HISS predicts that YAG (Y3Al5O12) [Ia-3d] (on the r2SCAN structure) has a calculated least direct gap of 7.13 eV. When it is measured, the band gap is 6.5 eV.
BEEF-vdW gives Cr2SiO4 [Fddd] an energy of formation of -2.03 eV/atom.
DFT-r2SCAN predicts that wurtzite-derived beryllium silicon nitride has an energy of formation of -1.39 eV/atom.
vdW-DF-cx gives C14 HfMn2 a net moment of 0.33 μB/atom.
DFT-HSE06 predicts that EuGeK2Se5 [#14] has a volume of 30.0 Å³/atom. Experimentally, EuGeK2Se5 (P21/c) has a volume of 29.22 Å³/atom (167 K, diffraction).
vdW-DF-cx gives full-Heusler Fe2SnV an energy of formation of -0.08 eV/atom.
vdW-DF-cx gives perovskite O3TiY a calculated band gap of 0.00 eV. When O3TiY (Pnma) is measured, the band gap is 1.0 eV (perovskite, Mott insulator).
HSE06 with spin-orbit coupling gives rhombohedral tetraboron carbide [#166] (single point on the r2SCAN geometry) a calculated band gap of 2.53 eV. In the lab, B4C (R-3m) shows a band gap of 2.1 eV (rhombohedral, 298 K, listed as direct).
HSE06+D3 predicts that A15 SnV3 has an energy of formation of -0.42 eV/atom. In experiments on it, the formation enthalpy is -66.9 kJ/mol (cubic, 298 K).
DFT-PBE predicts that dithorium trisulfide [#62] has a net moment of 0.00 μB/atom.
DFT-HSE06 predicts that CdI2-type germanium(II) iodide has a volume of 40.6 Å³/atom. In the lab, GeI2 (P-6m2) shows a volume of 32.94 Å³/atom (diffraction).
PBE+D3 gives CrGe2LiO6 [#14] a volume of 10.9 Å³/atom. In the lab, it shows a volume of 10.79 Å³/atom (295 K, diffraction).
rev-vdW-DF2 gives rocksalt magnesia a longitudinal speed of sound of 9.53 km/s, a transverse speed of sound of 5.95 km/s and a Debye temperature of 919 K. Measurements on it find a longitudinal speed of sound of 9.709 km/s (rock salt, 293 K, Hill average of single-crystal constants, resonance), a transverse speed of sound of 6.014 km/s (rock salt, 300 K, Hill average of single-crystal constants, ultrasonic pulse) and a Debye temperature of 936 K (298 K, from elastic constants).
DFT-PBE predicts that marcasite-type ruthenium diarsenide has a calculated least direct gap of 0.78 eV.
DFT-PBE gives NaOsO3 [Pnma] an isotropic shear modulus of 89.8 GPa, an isotropic Young's modulus of 225 GPa, an isotropic Poisson's ratio of 0.254, an elastic constant C11 of 267 GPa, an elastic constant C12 of 70.1 GPa and an elastic constant C13 of 134 GPa.
revPBE predicts that CeP2S7Tl2 [#14] (remark: it relaxed far from the starting structure) has a volume of 31.3 Å³/atom. In experiments on CeP2S7Tl2 (P21/c), the volume is 25.06 Å³/atom (175 K, diffraction).